1. SbVP2I2 [P-6m2, #187]: PBE+D3(BJ) formation energy -0.16 eV per atom
2. epsilon-Ag3Sn, ε_[100] = +2.25%, uniaxial: DFT (PBE) volume 19.6 Å³ per atom; vs expt.: unstrained Ag3Sn (Pmmn): volume 18.49 Å³/atom (diffraction)
3. GaB3N2P2 [Imm2], -0.8% biaxial strain in the (010) plane: PBE+D3(BJ) lattice constant a 2.977 Å, lattice constant b 15.07 Å, lattice constant c 5.051 Å, density 2.816 g/cm³, mean distance to the nearest neighbour 1.700 Å, shortest distance from N to its first shell of neighbours 1.424 Å
4. W2MoS6, 2D sheet, uniaxially strained in-plane by +1.6%, normal to a shortest lattice vector: DFT (PBEsol) transverse strain in the plane -0.322 %
5. cubic perovskite CaVO3, at 3 GPa: PBE+U (remark: doubtful) magnetic moment 0.20 μB per atom
6. spinel Ge3N4, biaxially strained by +1.5% in the (001) plane: PBE+D3(BJ) energy relative to the unstrained cell 5.271 meV/atom, mean in-plane stress, positive in tension 5.480 GPa
7. stannite-type Cu2ZnGeTe4: PET-OMat-S (machine-learned potential) volume 28.0 Å³ per atom
8. ReSnTe4 [P3m1, #156]: vdW-DF-cx calculated band gap 0.00 eV
9. TiMoN [Fdd2, #43]: r2SCAN meta-GGA volume 12.0 Å³ per atom
10. Li2FeTe2 [P-4m2], -0.5% biaxial strain in the (001) plane: SevenNet-l3i5 (machine-learned potential) (remark: not the ground state) volume 25.6 Å³ per atom
11. Si2GeO6 [C222, #21], ε_[100] = +2%, uniaxial: DFT (PBEsol) energy relative to the unstrained cell 2.041 meV/atom, uniaxial stress, positive in tension 2.395 GPa
12. Nb4Zn3Al6Si3 [Pmm2, #25]: DFT (PBEsol) density 5.633 g/cm³, mean distance to the nearest neighbour 2.622 Å, lattice constant a 3.703 Å, lattice constant b 7.460 Å, lattice constant c 8.686 Å, mean distance from the Al site to its 12 nearest neighbours 2.788 Å
13. SiC [P-6m2]: DFT (PBE) density 3.619 g/cm³, mean distance to the nearest neighbour 2.099 Å, lattice constant a 2.871 Å, lattice constant c 2.577 Å, shortest distance from Si to another atom 2.099 Å; vs expt.: SiC (trigonal): density 3217 kg/m³ (293 K)
14. Ti3InN [Pm-3m], +1.5% uniaxial strain along [110]: SevenNet-0+D3(BJ) (machine-learned potential) volume 14.4 Å³ per atom
15. Zr3GeO8 [P-4m2]: SevenNet-0+D3(BJ) (machine-learned potential) lowest optical phonon at the zone centre (negative if imaginary) -171.2 cm⁻¹
16. ordered Ba0.5Sr0.5Zr0.5Ti0.5O3 [Pmm2, #25], ε_[001] = -2.4%, uniaxial: PET-OMAD-S+D3(BJ) (machine-learned potential) volume 12.8 Å³ per atom